Calculated properties

crystal, space group, case, functional, remark, result, expt.
hexagonal TaSi₂, -, -, r2SCAN meta-GGA, -, cohesive energy per atom 6.20 eV per atom, -
α-GaAsO₄, -, -, RPBE, -, unit cell dimension a 5.218 Å; lattice constant c 11.790 Å, a = 5 Å (low quartz type)
scheelite-type MoBaO₄, I4₁/a, -, r²SCAN0, -, calculated minimum vertical gap between the valence and conduction bands 6.86 eV, "optical gap = 4.3 eV (scheelite, powder, solid-state synthesis at 900 C, crystallite size 154 nm, UV-Vis absorption)"
1T-HfTe2, P-3m1, -, DFT-LDA, -, longitudinal velocity of sound 2.81 km/s; shear-wave speed 1.72 km/s; θD 184 K, -
W₅B₂₁, P6₃/m, -, rVV10, -, incompressibility 279 GPa, -
KYTe₂O₆, Pnma, geometry optimized with r2SCAN, mBJ, -, calculated minimum vertical gap between the valence and conduction bands 3.96 eV, -
Bi₂Sr₂O₅, Pnma, geometry optimized with r2SCAN, "r²SCAN with independent particles and HSE06's gap, where absorption reaches 1 per μm", "by direct transitions alone, 0.16 eV above the indirect gap", calculated optical gap E_opt 3.36 eV, -
sillenite TiBi₁₂O₂₀, -, -, BEEF-vdW, -, C33 102 GPa; C44 19.7 GPa; C66 19.7 GPa, "C44 = 25 GPa (295 K, piezoelectric resonance)"